* Ba2Ni2Ag (No. 71): r²SCAN V/N 24.8 A^3/atom
* PdRhTiSe4 (Cm): r²SCAN V/N 19.4 A^3/atom
* Sr3Ge2As4 (No. 15): r²SCAN+rVV10 V/N 27.6 A^3/atom [experiment: Sr3Ge2As4 (P21/c): volume = 27.21 Å³/atom (diffraction)]
* EuMn(CO3)2 (R-3): r²SCAN+U V/N 12.1 A^3/atom
* perovskite SrNbO2N: r²SCAN V/N 13.0 A^3/atom
* Bi2MoO6 (No. 121): r²SCAN V/N 15.6 A^3/atom [experiment: Bi2MoO6 (Pca21): volume = 13.62 Å³/atom (diffraction)]
* NaGdCu2F8 (I422): r²SCAN V/N 12.5 A^3/atom
* Cu5O4(AsO4)2 (P-1): r²SCAN V/N 11.6 A^3/atom [experiment: volume = 11.95 Å³/atom (diffraction)]